orthorhombic Cu8SiSe6: calculated and measured properties

### Volume
| source | value | notes |
|---|---|---|
| expt. | 17.93 Å³/atom | diffraction |
| DFT-r2SCAN | 17.73 Å³/atom | calculated |
| DFT-HSE06 | 18.14 Å³/atom | calculated |